Calculated properties

PET-OMat-S (machine-learned potential) gives Hf3Zr3NiSb2 (space group P-62m) a formation enthalpy of -0.6 eV atom⁻¹.
PBEsol predicts that AlGaNAs (space group Pmm2) has a formation enthalpy of -0.4 eV atom⁻¹.
PBEsol predicts that Ag2ZnSnS4 (space group P-42c) has a formation enthalpy of -0.4 eV atom⁻¹.
MS1 predicts that MgCu2In2S5 (space group No. 9) (remark: doubtful: it includes the strain energy of another functional's geometry) has a formation enthalpy of -0.7 eV atom⁻¹.
rMS-RPBEl gives Ce2HfN2S2 (space group No. 139) (remark: doubtful: it includes the strain energy of another functional's geometry) a formation enthalpy of -1.7 eV atom⁻¹.
r2SCAN gives AgScSeS (space group R3m) a formation enthalpy of -1.3 eV atom⁻¹.
SevenNet-l3i5 (machine-learned potential) gives Sn3GeSi10 (space group No. 160) a formation enthalpy of 0.1 eV atom⁻¹.
LAK predicts that Mg5Au3 (space group Cmmm) (remark: doubtful: it includes the strain energy of another functional's geometry) has a formation enthalpy of -0.4 eV atom⁻¹.
HSE06 gives La2Au6In (space group No. 225) (remark: doubtful: it includes the strain energy of another functional's geometry) a formation enthalpy of -0.6 eV atom⁻¹.
PBEsol predicts that TaTiAlMo5 (space group I4mm) has a formation enthalpy of -0.1 eV atom⁻¹.
r2SCAN predicts that NaInBi (space group No. 1) has a formation enthalpy of -0.3 eV atom⁻¹.
WC gives AgCuHgSnS4 (space group No. 82) (remark: doubtful: it includes the strain energy of another functional's geometry) a formation enthalpy of -0.3 eV atom⁻¹.
rVV10 gives USb (space group No. 221) a formation enthalpy of -0.3 eV atom⁻¹. When USb (Fm-3m) is measured, the formation enthalpy is -138.1 kJ/mol (298.15 K, National Bureau of Standards selected thermochemical value).
PET-OMat-S (machine-learned potential) predicts that Ti4CrN5 (space group No. 166) has a formation enthalpy of -1.5 eV atom⁻¹.
r2SCAN predicts that Ta2Cr3Fe (space group No. 166) (remark: doubtful) has a formation enthalpy of 0.1 eV atom⁻¹.
TPSS predicts that HfWCSi (space group R3m) (remark: doubtful: it includes the strain energy of another functional's geometry) has a formation enthalpy of -0.4 eV atom⁻¹.